Simulation summary

ScGd<sub>3</sub>O<sub>6</sub> in R-3 by PBE -> max. atomic moment 6.78 μB, saturation magnetisation μ_0M_s 0.00 T, FM stabilisation energy against the most favourable competing order -7 meV per magnetic atom
MnKSb in P4/nmm by r²SCAN+rVV10 -> max. atomic moment 4.25 μB, saturation magnetisation μ_0M_s 0.00 T, FM stabilisation energy against the most favourable competing order -285 meV per magnetic atom [experiment: ordered moment 4.1 μB (powder, for Mn, 11 K, neutron diffraction)]
MnHgO<sub>3</sub> in R-3c by r2SCAN -> max. atomic moment 2.49 μB, saturation magnetisation μ_0M_s 0.00 T, FM stabilisation energy against the most favourable competing order -16 meV per magnetic atom
AgNaPO<sub>4</sub> in Pccm by r2SCAN -> max. atomic moment 0.37 μB, saturation magnetisation μ_0M_s 0.00 T, FM stabilisation energy against the most favourable competing order -58 meV per magnetic atom
Na2La2Fe2Cl3 in P-3m1 by PBE -> max. atomic moment 1.21 μB, saturation magnetisation μ_0M_s 0.11 T, magnitude of the spin polarisation P at the Fermi energy 10 %, FM stabilisation energy against the most favourable competing order 0.0 meV per magnetic atom
Fe<sub>5</sub>Li<sub>3</sub>O<sub>12</sub> in R3 by r2SCAN (remark: the magnetic order is undecided) -> max. atomic moment 3.66 μB, saturation magnetisation μ_0M_s 0.00 T, FM stabilisation energy against the most favourable competing order -43.3 meV per magnetic atom
VRu2Si2 in C2/m by PBE -> max. atomic moment 1.47 μB, saturation magnetisation μ_0M_s 0.00 T, magnitude of the spin polarisation P at the Fermi energy 0.0 %, FM stabilisation energy against the most favourable competing order -47 meV per magnetic atom
Co8S7 in Amm2 by r2SCAN -> max. atomic moment 2.11 μB, saturation magnetisation μ_0M_s 0.00 T, FM stabilisation energy against the most favourable competing order -152.8 meV per magnetic atom
MnReB in P6<sub>2</sub>22 by r2SCAN -> max. atomic moment 2.98 μB, saturation magnetisation μ_0M_s 0.00 T, magnitude of the spin polarisation P at the Fermi energy 0.0 %, FM stabilisation energy against the most favourable competing order -188 meV per magnetic atom
EuCuSb in P63/mmc by r²SCAN+rVV10 -> max. atomic moment 6.86 μB, saturation magnetisation μ_0M_s 1.13 T, magnitude of the spin polarisation P at the Fermi energy 96 %, FM stabilisation energy against the most favourable competing order 20 meV per magnetic atom [experiment: saturation moment per atom 2.167 μB (hexagonal ABC-type layered, single crystal, 2 K, magnetisation)]
ZnFeSiO4 in Imma by r²SCAN+U -> max. atomic moment 3.49 μB, saturation magnetisation μ_0M_s 0.00 T, FM stabilisation energy against the most favourable competing order -12 meV per magnetic atom
Fe2Ni3Pd3 in R-3m by r2SCAN -> max. atomic moment 3.40 μB, saturation magnetisation μ_0M_s 1.12 T, magnitude of the spin polarisation P at the Fermi energy 54 %, FM stabilisation energy against the most favourable competing order 84.1 meV per magnetic atom
MoLaO<sub>3</sub> in Pnma by r²SCAN+U -> max. atomic moment 1.67 μB, saturation magnetisation μ_0M_s 0.00 T, FM stabilisation energy against the most favourable competing order -89 meV per magnetic atom
Mo<sub>4</sub>Cr<sub>7</sub>Li<sub>5</sub>O<sub>19</sub> in P1 by r²SCAN+U -> max. atomic moment 2.42 μB, saturation magnetisation μ_0M_s 0.00 T, FM stabilisation energy against the most favourable competing order -154 meV per magnetic atom
IrS2 in Pnnm by r2SCAN (remark: the magnetic order is undecided) -> max. atomic moment 0.18 μB, saturation magnetisation μ_0M_s 0.00 T, magnitude of the spin polarisation P at the Fermi energy 0.0 %, FM stabilisation energy against the most favourable competing order -3 meV per magnetic atom
Fe<sub>2</sub>Gd<sub>2</sub>Br in P6<sub>3</sub>/mmc by r²SCAN+rVV10 (remark: the magnetic order is undecided) -> max. atomic moment 7.28 μB, saturation magnetisation μ_0M_s 1.32 T, magnitude of the spin polarisation P at the Fermi energy 28 %, FM stabilisation energy against the most favourable competing order -132 meV per magnetic atom
U<sub>3</sub>CaSb<sub>2</sub>Te<sub>3</sub> in P6<sub>3</sub>/mcm by r²SCAN+rVV10 -> max. atomic moment 2.81 μB, saturation magnetisation μ_0M_s 0.42 T, magnitude of the spin polarisation P at the Fermi energy 79 %, FM stabilisation energy against the most favourable competing order 14 meV per magnetic atom
CrVO<sub>4</sub> (chromium vanadate) in Pna2<sub>1</sub> by r²SCAN+U -> max. atomic moment 2.33 μB, saturation magnetisation μ_0M_s 0.60 T, FM stabilisation energy against the most favourable competing order 8.7 meV per magnetic atom [experiment: CrVO4 (Cmcm): ordered moment 2.1 μB (powder, for Cr, 4.2 K, low-resolution neutron diffraction)]
V<sub>5</sub>SiSb<sub>2</sub> in I4/mcm by r2SCAN -> max. atomic moment 1.57 μB, saturation magnetisation μ_0M_s 0.00 T, magnitude of the spin polarisation P at the Fermi energy 0.0 %, FM stabilisation energy against the most favourable competing order -54 meV per magnetic atom
MnF<sub>3</sub> (manganese(III) fluoride) in P312 by r²SCAN+U -> max. atomic moment 4.10 μB, saturation magnetisation μ_0M_s 0.98 T, FM stabilisation energy against the most favourable competing order 31 meV per magnetic atom [experiment: MnF3 (monoclinic, C2/c): ordered moment 4 μB (for Mn, neutron diffraction)]
EuCO3 in R-3c by r²SCAN+rVV10 -> max. atomic moment 6.75 μB, saturation magnetisation μ_0M_s 1.16 T, FM stabilisation energy against the most favourable competing order 2 meV per magnetic atom
Cr<sub>3</sub>N<sub>2</sub>H in R-3m by PBE -> max. atomic moment 0.46 μB, saturation magnetisation μ_0M_s 0.00 T, magnitude of the spin polarisation P at the Fermi energy 0.0 %, FM stabilisation energy against the most favourable competing order -1 meV per magnetic atom
cubic Ce2FeZn6 in Fm-3m by r2SCAN -> max. atomic moment 2.71 μB, saturation magnetisation μ_0M_s 0.00 T, magnitude of the spin polarisation P at the Fermi energy 0.0 %, FM stabilisation energy against the most favourable competing order -40 meV per magnetic atom
monoclinic double perovskite CrSr<sub>2</sub>SbO<sub>6</sub> in C2/m by r²SCAN+U -> max. atomic moment 2.43 μB, saturation magnetisation μ_0M_s 0.00 T, FM stabilisation energy against the most favourable competing order -1 meV per magnetic atom [experiment: CrSr2SbO6 (P-1): ordered moment 2.368 μB (for Cr, 2 K, neutron powder diffraction)]